Hf2Ni in I4/mcm, (111) facet, NSP calculation | DFT (r2SCAN) | work function φ 3.81 eV
Na2Sr2Ag15 in R-3m | DFT-PBEsol | enthalpy of formation -0.12 eV atom⁻¹
Ba2F10Zn3 in C2/m | DFT (r2SCAN) | total magnetic moment per atom 0.00 μB/atom
F6Mg2Mn in P-31m | Boltzmann equation in r2SCAN | wave-like tunneling fraction of the lattice thermal conductivity at 300 K from the Boltzmann transport equation with r2SCAN 5.19 % | mean fractional phonon linewidth ⟨Γ/ω⟩ at T = 300 K from r²SCAN 1.7 %
CoSnY in Pnma | r2SCAN, for the best-conducting or the mean polarisation (remark: above a zero of ε1 at 0.23 eV that is too damped to count) | lowest plasmon resonance energy (max-conductivity or avg. polarization) 14.34 eV
C6N6O3 in P21 | r2SCAN+rVV10 | enthalpy of formation 0.30 eV atom⁻¹
H2KO3PS in Cm | DD-RSH-CAM | theoretical bandgap energy 8.15 eV
(CH9N6)(C2H3O2N6) in P-1 | HSE06+D3 | theoretical minimum direct energy gap 4.71 eV | density 1.59 g/cm3 | formation energy with respect to competing phases 369 meV/atom
I3LiSn in Cmc21, (010) facet | DFT (r2SCAN) | valence band maximum below the vacuum level 6.13 eV
Ca2N2Zn in I4/mmm | an optimally tuned hybrid with spin-orbit coupling | theoretical bandgap energy 1.83 eV; vs experiment: optical gap 1.6 eV (roughly, an indirect gap, at 300 K, by diffuse reflectance, on a polycrystal)
corundum-type thallium(III) oxide | DFT (r2SCAN) | atomic volume 14.4 A^3/atom; vs experiment: Tl2O3 (Ia-3): volume 14.65 Å³/atom (diffraction)
CuPS in Pnma | Boltzmann equation in r2SCAN | wave-like tunneling fraction of the lattice thermal conductivity at 300 K from the Boltzmann transport equation with r2SCAN 1.50 % | average phonon linewidth-to-frequency ratio at 300 K from the Boltzmann transport equation with r2SCAN 1.86 %